First-principles data

Zr2Al3C4 [P6_3/mmc] by r2SCAN → volume 12.0 Å3/atom
K2AgNbS4 [Fddd] by r2SCAN+rVV10 → volume 26.9 Å3/atom; vs experiment: volume = 27.62 Å³/atom (diffraction)
Sr2Cu3O4Br2 [I4/mmm] by r2SCAN → volume 18.3 Å3/atom; vs experiment: volume = 18.22 Å³/atom (diffraction)
Sm2Co(SO4)2(TeO3)2 [P-1] by r2SCAN+U → volume 14.1 Å3/atom
Cu3VSeS3 [R3m] by r2SCAN → volume 20.0 Å3/atom
SbTeSe [C2/m] by r2SCAN+rVV10 → volume 30.5 Å3/atom
soda niter (sodium nitrate) by r2SCAN → volume 12.2 Å3/atom; vs experiment: volume = 12.48 Å³/atom (293 K, diffraction)
Tl2Sn2S3 [C2/c] by r2SCAN+rVV10 → volume 27.3 Å3/atom
CaSiAs2 [I-42d] by r2SCAN → volume 24.2 Å3/atom
β-manganese sulfide [F-43m] by r2SCAN → volume 21.3 Å3/atom; vs experiment: volume = 21.95 Å³/atom (diffraction)
Cs2Al2As2O7 [Imm2] by r2SCAN → volume 18.9 Å3/atom
La3GeSe6 [Cmc2_1] by r2SCAN+rVV10 → volume 29.6 Å3/atom